Calculated properties

According to DFT-r2SCAN, ordered Sc0.25Ga0.25Al0.5N in P3m1, #156 has an a of 3.217 Å, a c-axis lattice parameter of 10.40 Å, a mass per unit volume of 4.003 g/cm³, a nearest-neighbor distance averaged over all atoms of 1.931 Å, a d_min(Sc–first shell) of 2.012 Å and a d_max from Sc to its first coordination shell of 2.159 Å. At the DFT-PBEsol level, Pb5SnS2Te4 in Pm (-3.6% biaxial strain in the (100) plane) (remark: without LO-TO splitting) shows a maximum zone-center phonon frequency (no LO-TO splitting) of 191 cm-1. In the lab, Nb2N (P-31m) shows a = 5.267, c = 4.987 Å. In the lab, Nb2N (phase not stated) shows a density of 8.08 g/cm³. At the DFT-r2SCAN level, beta-Nb2N in P-31m, #162 shows an a of 5.299 Å, a c-axis lattice parameter of 4.984 Å, a mass per unit volume of 8.213 g/cm³ and a nearest-neighbor distance averaged over all atoms of 2.160 Å. At the DFT-PBEsol level, Ta4Mo intermetallic in C2/m, #12 shows a bulk modulus of 220 GPa. According to DFT-PBEsol, Cd3ZnS3Te in P3m1 has an average volume per atom of 25 Å^3/atom. In experiments on KHO (P21/m), the cohesive energy is 980.82 kJ/mol (298 K). At the AFQMC level, KHO in Cmc21, #36 shows a cohesive energy (E_coh) of 3.453 eV/atom. According to PET-OMAD-S (machine-learned potential), TaRh intermetallic in P4/nmm, #129 has a bulk modulus of 218 GPa. At the MACE-MPA-0 (machine-learned potential) level, Y2CuZnP2O2 in P-4m2, #115 (constrained to the Y2CuZnAs2O2 lattice) shows a lowest Γ-point phonon frequency excluding acoustic modes (imaginary reported as negative) of 28.98 cm-1. According to DFT-r2SCAN, the strontium silver gallium germanide SrAg2GaGe in I4mm, #107 has a mean density of states in a window of roughly ±0.2 eV centred on EF of 0.368 states/eV per atom, a direction-averaged ωp of 5.508 eV, a basal-plane Drude plasma energy ħω_p of 4.687 eV, a bare c-axis plasma frequency ωp,c of 6.860 eV, an orientationally averaged ρλ figure of merit of 14.42 10⁻¹⁶ Ω m² and an in-plane ρλ product of 17.91 10⁻¹⁶ Ω m². At the DFT-PBEsol level, Li2MoOF5 in Cm, #8 shows a modulus of rigidity (Hill average) of 34.97 GPa, a Young's modulus (Voigt–Reuss–Hill average) of 87.11 GPa, a maximum site-projected spin moment of 0.510 μB, a Poisson's ratio (Voigt–Reuss–Hill average) of 0.245, a longitudinal sound velocity vl (polycrystalline) of 5.204 km s⁻¹ and a transverse sound velocity vt of the polycrystalline aggregate of 3.022 km s⁻¹. At the DFT-PBEsol level, In2Al2As3Bi in Amm2 shows an average volume per atom of 27 Å^3/atom. At the WC level, L12 Ni3Sn in Pm-3m, #221 (+1.6% axial strain in the [001] direction) shows a mean density of states in a window of roughly ±0.2 eV centred on EF of 0.692 states/eV per atom and a Fermi velocity averaged over the Fermi surface of 1.472 10⁵ m/s. At the DFT-r2SCAN level, Ba3AsBr3 in Pm-3m, #221 shows an average volume per atom of 41 Å^3/atom. At the DFT-HSE06 level, SrLuPt2Ga2 intermetallic in P-3m1, #164 shows a bulk modulus of 81 GPa. At the DFT-HSE06 level, the cesium lithium zirconium fluoride CsLiZrF6 in P312, #149 shows a formation energy from the elements of -3.6 eV/atom. At the TASK level, the potassium lanthanum yttrium telluride K2LaYTe4 in P2/m, #10 shows a hole eff. mass (directional harmonic avg.) of 0.523 m₀. According to DFT-HSE06, GaAl2As3 in I-4m2 has a theoretical band gap of 2.1 eV. According to DFT-PBEsol, the cadmium antimonide CdSb2 in Pna21, #33 has a theoretical direct band gap of 0.619 eV. At the DFT-HSE06 level, Ag2WTe4 in I-42m shows an electron effective mass of 0.61 m₀. According to DFT-PBEsol, ordered Hf0.25Zr0.5Ti0.25N in Pmmm, #47 has an average volume per atom of 11 Å^3/atom. At the DFT-HSE06 level, NbPd4 intermetallic in I4/m, #87 shows a second-order elastic constant C33 of 262.8 GPa, a second-order elastic constant C44 of 102.5 GPa, a Poisson's ratio (Voigt–Reuss–Hill average) of 0.347, a longitudinal sound velocity vl (polycrystalline) of 5.082 km s⁻¹, a transverse sound velocity vt of the polycrystalline aggregate of 2.457 km s⁻¹ and a Debye temperature from elastic constants of 332.3 K. At the DFT-HSE06 level, BAlAs2 in Pmm2, #25 shows a theoretical direct band gap of 0.792 eV. According to DFT (LDA), CuZnBi intermetallic in F-43m, #216 has a mean density of states in a window of roughly ±0.2 eV centred on EF of 0.334 states/eV per atom and a Fermi velocity averaged over the Fermi surface of 10.48 10⁵ m/s. According to DFT-PBEsol, the nickel magnesium antimonide Ni4MgSb in C2/m, #12 has a lowest Γ-point phonon frequency excluding acoustic modes (imaginary reported as negative) of -44.70 cm-1.